DFT results

TiLuO3Cl in #12; r²SCAN; static εr 17
MoNa2O3S in #11; r2SCAN+rVV10; static εr 6
sodium tetrafluorobromate in #140; r²SCAN; static εr 8
aluminum tantalate in #113; r²SCAN; static εr 27
B1 silver bromide; r²SCAN; static εr 12; vs measured: static permittivity = 13.1 (face centered cubic)
PaNdO4 in #141; r²SCAN; static εr 25
CuAu-ordered GaAlAs2 in P-4m2; r2SCAN+rVV10; static εr 12
CaBF5 in #15; r2SCAN+rVV10; static εr 5
NaSbSe2 in #166; r²SCAN; static εr 120
BeNa2SiO4 in #82; HSE06; static εr 8
LiTmO2 in P21/c; r²SCAN; static εr 15
alpha-Bi2O3 in P21/c; r2SCAN+rVV10; static εr 33; vs measured: static permittivity = 18.2 (298 K, at 2 MHz)
ThOTe in P4/nmm; r2SCAN+rVV10; static εr 27
NBBF in #9; r2SCAN+rVV10; static εr 6
ZrPbBa2O6 in #125; r²SCAN; static εr 34
claudetite I (arsenic trioxide); r2SCAN+D4; static εr 7; vs measured: As2O3 (senarmontite type, Fd-3m): static permittivity = 3.3
HfCl2F2 in P2/c; r2SCAN+rVV10; static εr 4
BaTaVO6 in Pc; r²SCAN; static εr 36
La2PbSe4 in #122; r2SCAN+rVV10; static εr 44
scandium oxybromide in #59; r2SCAN+rVV10; static εr 9
Al2Li3Na3F12 in #230; r²SCAN; static εr 5
Pd3P2S8 in P-3m1; r²SCAN; static εr 7
RaCaPb2F8 in I-4m2; r²SCAN; static εr 23
LiBeF3 in R-3; r2SCAN+rVV10; static εr 2
Cu3K3P2 in #166; r2SCAN+rVV10; static εr 11
PaAgO3 in #167; r²SCAN; static εr 20
monoclinic LiYO2 in P21/c; HSE06; static εr 12
Mo4HfNa4O16 in #88; r²SCAN; static εr 8
barium perrhenate in #164; r²SCAN; static εr 6
NaTaO3 in R3c; PBEsol; static εr 121; vs measured: NaTaO3 (Pnma): static permittivity = 113.8 (polycrystal, microwave measurement at 3.52 GHz)
NaSnBr3 in R3c; r2SCAN+rVV10; static εr 22
sodium tetrachlorozincate in #121; r²SCAN; static εr 6